{"compound": "full-Heusler ScCo2Sn", "method": "PET-OMat-S (machine-learned potential)", "volume [Å³/atom]": 15.0, "expt.": "volume = 14.81 Å³/atom (diffraction)"}
{"compound": "RhNi3", "space_group": "I4/mmm", "method": "DFT (r2SCAN)", "volume [Å³/atom]": 11.5}
{"compound": "Cd5ZnS4Se2", "space_group": "Pmm2", "method": "DFT (r2SCAN)", "volume [Å³/atom]": 25.4}
{"compound": "HgIn4P4Se", "space_group": "R3m", "method": "DFT (PBEsol)", "volume [Å³/atom]": 26.0}
{"compound": "Mg4STe3", "space_group": "Pmn21", "method": "PET-OMat-S (machine-learned potential)", "volume [Å³/atom]": 31.2}
{"compound": "Ga2AlB2Sb5", "space_group": "R3m", "method": "LAK", "volume [Å³/atom]": 25.9}
{"compound": "CaMgPH", "space_group": "R-3m", "system": "(11-20) in-plane biaxial strain of +2%", "method": "DFT (PBEsol)", "volume [Å³/atom]": 18.6}
{"compound": "In3AlN4", "space_group": "P-43m", "method": "DFT (r2SCAN)", "volume [Å³/atom]": 14.1}
{"compound": "BaPtGa3", "space_group": "I4mm", "method": "hybrid DFT (HSE06)", "volume [Å³/atom]": 22.0}
{"compound": "MgSbO2F", "space_group": "P21/m", "method": "DFT (LDA)", "volume [Å³/atom]": 12.7}
{"compound": "TiWCu", "space_group": "P4/nmm", "system": "(110) in-plane biaxial strain of +1.2%", "method": "DFT (PBEsol)", "volume [Å³/atom]": 14.5}
{"compound": "TiVC2", "space_group": "R3m", "method": "r2SCAN+rVV10", "volume [Å³/atom]": 9.7}
{"compound": "Mg2AuAg", "space_group": "P4/mmm", "method": "PET-OMAD-S (machine-learned potential)", "volume [Å³/atom]": 17.4}
{"compound": "LT-TiPtGe", "system": "+1% uniaxial strain parallel to [001]", "method": "WC", "volume [Å³/atom]": 17.5}
{"compound": "Pb3Se4", "space_group": "Pbam", "method": "DFT (LDA)", "volume [Å³/atom]": 27.1}
{"compound": "CBrN", "space_group": "Pmmn", "system": "at 2 GPa", "method": "PET-OMat-S+D3(BJ) (machine-learned potential)", "volume [Å³/atom]": 18.9}